Compound  Symmetry  Case  Method  Calculated band-gap energy [eV]  expt.
rhombohedral NaBiHf2O6  R3  -  HSE06 hybrid DFT  4.46  -
2H-tantalum disulphide  -  +1.5% biaxial strain parallel to (0001)  HSE06+D3(BJ)  0.00  -
monoclinic IrSnSe4  C2/m  +0.8% biaxial strain parallel to (100)  vdW-DF-cx  0.00  -
MgTi4InN2  P-6m2  -  HSE06 hybrid DFT  0.00  -
rhombohedral ordered In0.5Al0.5N  R3m  +3% biaxial strain parallel to (10-10)  evGW0@r2SCAN  1.55  In0.5Al0.5N (alloy, wurtzite, P63mc): optical gap 2.56 eV (film, sputtered on sapphire, degenerate n-type 10^20-10^21 cm-3, Burstein-Moss shifted)
rhombohedral NaRhSe2  R-3m  -  HSE06 hybrid DFT  1.61  -
trigonal cadmium dibromide (CdBr2)  P3m1  -  DFT-LDA  2.54  CdBr2 (R-3m): band gap 4.5 eV
trigonal Hf4TiS6Se4  P3m1  +1% strain along the [1-100] axis, no transverse cell relaxation  r2SCAN+D3(BJ)  0.50  -
rock-salt tin(II) selenide  -  -4.5% strain along the [111] axis, no transverse cell relaxation  optPBE-vdW  0.00  unstrained SnSe (orthorhombic Pnma layered): band gap 0.83 eV (295 K, near-infrared absorption spectroscopy)
cubic ZrCr2Mn  F-43m  -  optB88-vdW  0.00  -
θ-manganese mononitride  I4/mmm  -  r2SCAN+rVV10  0.00  -
tetragonal LiBeAs  P4/nmm  -1.5% biaxial strain parallel to (100)  HSE06@PBE  1.52  -